Simulation summary

## SeTeW, freestanding sheet, both in-plane lattice constants changed by +4.8%
DFT-PBEsol results
remark: without LO-TO splitting
highest zone-center phonon frequency: 268 cm⁻¹

## InGa5Al2Sb8 [Cm]
PET-OMat-S+D3(BJ) (machine-learned potential) results
lowest optical phonon at the zone centre (negative if imaginary): 26.54 cm⁻¹

## Ge3MoSi7W4 [Cm]
PET-OMat-S (machine-learned potential) results
remark: without LO-TO splitting
highest zone-center phonon frequency: 399 cm⁻¹

## TaNbMn4 [F-43m]
DFT-PBEsol results
density of states within about 0.2 eV of the Fermi level: 1.534 states/eV per atom
spin polarisation near the Fermi level: -9.94 %
largest spin moment on one atom: 0.418 μB

## FeNi [P4/mmm], +2.25% [001]/[110] shear strain
DFT-PBE results
mean distance to the nearest neighbour: 2.468 Å
shortest distance from Ni to its first shell of neighbours: 2.468 Å
longest distance from Ni to its first shell of neighbours: 2.548 Å

## BN [Fmm2], uniaxially strained by -3% along [010]
DFT-PBEsol results
computed smallest direct gap: 4.425 eV
experiment: BN (hexagonal (h-BN), P63/mmc): smallest direct gap = 6.45 eV (film, doped, 300 K, photocurrent excitation spectroscopy)

## LaMoSb3 [Pbcm]
DFT-PBE results
volume: 26 Å³ per atom

## AlN [Fm-3m]
DFT-PBE results
remark: without LO-TO splitting
highest zone-center phonon frequency: 451 cm⁻¹
experiment: AlN (F-43m): highest zone-centre phonon = 646 cm⁻¹ (film, infrared spectroscopic ellipsometry)

## BiGe2Sb3Se8 [C222]
optB88-vdW results
formation energy: -0.2 eV per atom

## Sb2SiZn [R3m]
PET-OMat-S (machine-learned potential) results
elastic constant C44: 19.37 GPa
Poisson's ratio (Hill average): 0.327
longitudinal speed of sound in a polycrystal: 3.734 km/s
transverse speed of sound in a polycrystal: 1.894 km/s
elastic Debye temperature: 206.5 K

## GaMg3N [Pm-3m]
SevenNet-0 (machine-learned potential) results
lowest optical phonon at the zone centre (negative if imaginary): 91.14 cm⁻¹

## CLi4SrTe [R3m], at 9 GPa
DFT-PBE results
lowest optical phonon at the zone centre (negative if imaginary): 87.81 cm⁻¹

## La2MnO6Ti [P4/mmm]
DFT-PBEsol results
density of states within about 0.2 eV of the Fermi level: 0.301 states/eV per atom
spin polarisation near the Fermi level: -22.07 %
largest spin moment on one atom: 3.360 μB

## Al5As3GaP3 [P3m1], at 1 GPa
GFN1-xTB (tight binding) results
volume: 21 Å³ per atom

## Cr2LiO4Sc [Pmmm]
DFT-PBE results
density: 4.294 g/cm³
mean distance to the nearest neighbour: 2.021 Å
lattice constant a: 3.793 Å
lattice constant b: 5.904 Å
lattice constant c: 7.594 Å
mean distance from the Cr site to its 4 nearest neighbours: 1.900 Å

## YInAl2N4 [Cm]
DFT-r2SCAN results
volume: 11 Å³ per atom